| compound | space group | experimental value | method | result |
|---|---|---|---|---|
| MnO2 | P-31m | - | r2SCAN meta-GGA | G-modulus 155 GPa; modulus of elasticity in tension 386 GPa |
| Mo6PbSe6S2 | P-1 | - | r2SCAN meta-GGA | magnetic moment per atom 0.00 μB/atom |
| CaCuGe2O6 | C2/c | CaCuGe2O6 (P21/c): volume 11.76 Å³/atom (298 K, diffraction) | r2SCAN+rVV10 | mean atomic volume 11.8 Å^3/atom |
| double perovskite barium lutetium tantalate | - | - | an optimally tuned hybrid with spin-orbit coupling | theoretical bandgap 5.63 eV |
| FeInO3 | R3m | FeInO3 (P63/mmc): volume 11.67 Å³/atom (296 K, diffraction) | r2SCAN+U | mean atomic volume 11.8 Å^3/atom |
| Ce2AsO2 | P-3m1 | - | r2SCAN meta-GGA | largest atomic magnetic moment 0.54 μ_B; μ_0M_s 0.00 T; abs((N_↑ − N_↓)/(N_↑ + N_↓)) at E_F 0.0 %; energy gain of the FM state over the most stable alternative spin configuration -2 meV per magnetic atom |
| Eu2H2Se | P-3m1 | - | DFT (PBE) | magnetic moment per atom 2.80 μB/atom |
| Ca2NbNi3Sb3 | Imm2 | - | DFT (PBE) | theoretical bandgap 0.40 eV |